crystal; symmetry; case; method; remark; result; experiment
pyrite-type cobalt phosphosulphide; -; -; the RPA on a reaction (on r2SCAN's orbitals); -; energy required to release solid sulfur (RPA) 0.88 eV per S atom; -
cobalt zinc silicide Co2ZnSi; P4/mmm; -; r2SCAN; -; magnetic moment 0.00 μ_B/atom; -
zinc manganese fluoride ZnMnF5; C2/c; -; derived from the RPA on the spins' coupling (on r2SCAN+U's orbitals); -; EFM − E_AFM for the lowest antiparallel configuration (RPA) 9.1 meV per magnetic atom; -
silver indium aluminum selenide Ag2InAlSe4; I-4; -; the RPA on formation and cohesion (on r2SCAN's orbitals); -; cohesive energy E_coh from ACFDT-RPA 3.22 eV/atom; -
LiCaN; Pnma; -; HSE06; -; calculated smallest valence-to-conduction band separation at the same k-point 2.43 eV; -
CuAlTeS; Cc; -; a learned potential, quasi-harmonic to first order, on a structure that the potential relaxed and DFT didn't; -; "orientationally averaged coefficient of linear thermal expansion α at 300 K from a machine-learned interatomic potential 8.1 ppm/°C; mean linear thermal expansion coefficient from 300 to 1000 K predicted by a machine-learning potential 8.9 ppm/°C; Grüneisen parameter γ at 300 K (MLIP) 1.00; thermal pressure coefficient at 300 K from a machine-learning potential 1.67 MPa/K"; -
magnesium dicarbide; P42/mnm; -; r2SCAN; -; volume 12.7 Å3/atom; -
Y-Zr-Ga compound YZrGa3; Cmcm; -; the RPA on the bulk modulus (on r2SCAN's orbitals); -; RPA bulk modulus 95.2 GPa; -
Ba3Ga(BO3)3; R-3; -; r2SCAN; -; volume 13.1 Å3/atom; -
SiTe2; Ibam; -; rev-vdW-DF2; -; "crystal density 4.67 g/cm^3; energy relative to competing phases 43 meV per atom; DOS(EF) 0.06 per eV per atom"; SiTe2 (phase not stated): density 4.39 g/cm³
strontium molybdenum oxide Sr4Mo3O10; I4/mmm; -; r2SCAN; -; magnetic moment 0.00 μ_B/atom; -
Ta-Mn-Al compound TaMnAl; Imma; -; r2SCAN; -; "highest magnetic moment on any atom 2.92 μB; spontaneous magnetization 0.00 T; spin polarization ratio at the Fermi energy (absolute value) 0.00 %; energy of the lowest non-ferromagnetic order relative to the ferromagnetic state -139 meV per magnetic atom"; -
barium oxide chloride; P63mc; -; r2SCAN; -; E_f -2.98 eV/atom; -
BaB2S4; Cc; -; r2SCAN; -; volume 21.6 Å3/atom; volume 20.99 Å³/atom (diffraction)
Rh-Al compound RhAl8; I4/mmm; -; r2SCAN; -; "critical strain at the ideal tensile strength 28 %; ideal tensile strength along the c axis 19.6 GPa"; -
Ba3Ta4O12; P-6m2; -; r2SCAN; -; magnetic moment 0.00 μ_B/atom; -
Fe-Ni compound Fe5Ni2; I4/mmm; -; r2SCAN; the magnetic order is undecided; "highest magnetic moment on any atom 2.97 μB; spontaneous magnetization 2.19 T; spin polarization ratio at the Fermi energy (absolute value) 67.4 %; energy of the lowest non-ferromagnetic order relative to the ferromagnetic state 3 meV per magnetic atom"; -
K2TeS4; C2/m; -; r2SCAN+rVV10; -; "modulus of elasticity in shear 14 GPa; Young's modulus E 36 GPa"; -
Mo2SeS3 (0001); P3m1; -; r2SCAN+rVV10; -; surface energy σ 0.20 J m⁻²; -
SrCaP2; P-62m; temperature: 1200; PET-MAD, by classical dynamics at 300 K; -; linear CTE at 300 K (MD, universal potential) 14.0 ppm/°C; -
niobium aluminum carbide Nb3Al3C; Fd-3m; -; r2SCAN; -; "crystal density 6.01 g/cm^3; energy relative to competing phases 36 meV per atom; cohesive energy (E_coh) 5.89 eV/atom; DOS(EF) 0.39 per eV per atom"; -
calcium zirconium nitride CaZrN2; R-3m; -; r2SCAN; -; bulk modulus B 175 GPa; -
silicon monoselenide; Pnma; -; diffusion Monte Carlo on cohesion (with LDA's fixed nodes); -; E_coh (DMC) 3.54 eV/atom; -
BaZnOSe; Cmcm; -; r2SCANh; -; magnetic moment 0.00 μ_B/atom; -